First-principles data

Q: What does PBE give for Mn2STe (P21/m) (-2.4% uniaxial strain along [001], other dimensions held)?
A: The max. atomic spin moment m_s is 4.024 Bohr magnetons, the E_strained − E_unstrained is 4.084 meV atom⁻¹ and the applied uniaxial stress (σ > 0 for tension) is -2.561 GPa.

Q: What does HSE06 give for cubic CaRuO3 (on the lattice of SrRuO3)?
A: The max. atomic spin moment m_s is 1.126 Bohr magnetons.

Task: estimate the RPBE result for TiCo (Pm-3m) (at 12 GPa) (remark: doubtful).
Answer: max. atomic spin moment m_s 0.890 Bohr magnetons

Measurements on NiI2 (R-3m) find an ordered moment of 1.6 μB (for Ni, 4.2 K, neutron diffraction).
Task: estimate the rev-vdW-DF2 result for CdCl2-type NiI2 (R-3m) (remark: not the ground state).
Answer: max. atomic spin moment m_s 1.198 Bohr magnetons

In experiments on unstrained CoF2 (P42/mnm), the ordered moment is 2.57 μB (for Co, at a low temperature).
Task: estimate the PBE result for rutile-type CoF2 (-3.6% biaxial strain in the (001) plane, other dimensions held).
Answer: max. atomic spin moment m_s 2.574 Bohr magnetons, E_strained − E_unstrained 25.45 meV atom⁻¹ and mean biaxial stress (tension positive) -9.316 GPa

Task: estimate the r2SCAN result for PbVOF4 (Fdd2).
Answer: max. atomic spin moment m_s 1.040 Bohr magnetons

Q: What does PBE give for NaMnAsO4 (Pnma) (+3.6% shear strain between [010] and [100]) (remark: not the ground state)?
A: The max. atomic spin moment m_s is 4.094 Bohr magnetons, the E_strained − E_unstrained is 1.303 meV atom⁻¹ and the shear stress is 0.849 GPa.

Experimentally, MnGeO3 (orthopyroxene (enstatite type), Pbca) at ambient pressure has an ordered moment of 4.04 μB (for Mn, 4.2 K, second Mn sublattice, neutron diffraction).
Q: What does mBJ give for MnGeO3 (R3c) (at 10 GPa) (remark: not the ground state)?
A: The max. atomic spin moment m_s is 4.531 Bohr magnetons.

Task: estimate the PBE result for InFe2GaO6 (P-3m1) (+0.75% biaxial strain in the (10-10) plane).
Answer: max. atomic spin moment m_s 3.580 Bohr magnetons, E_strained − E_unstrained 0.590 meV atom⁻¹ and mean biaxial stress (tension positive) 1.339 GPa

Task: estimate the PBE result for Y3MnCo (Pnnm).
Answer: max. atomic spin moment m_s 2.620 Bohr magnetons

In the lab, MgCr2O4 (phase not stated) shows an ordered moment of 2.63 μB (for Cr, 4.2 K).
Q: What does WC give for MgCr2O4 (Cmc21)?
A: The max. atomic spin moment m_s is 2.562 Bohr magnetons.

Q: What does r2SCAN give for NiSnP2O8 (Pmc21)?
A: The max. atomic spin moment m_s is 1.740 Bohr magnetons.

Task: estimate the PBE+U result for EuRu2Ga10 (Cmcm).
Answer: max. atomic spin moment m_s 6.710 Bohr magnetons

Task: estimate the HSE06 result for GeMn2O4 (Fd-3m) (remark: not the ground state).
Answer: max. atomic spin moment m_s 4.264 Bohr magnetons

Q: What does PBE give for Zr9Cr4Si (P63/mmc)?
A: The max. atomic spin moment m_s is 0.000 Bohr magnetons.

Task: estimate the HSE03 result for MgCuO2 (R-3m).
Answer: max. atomic spin moment m_s 0.659 Bohr magnetons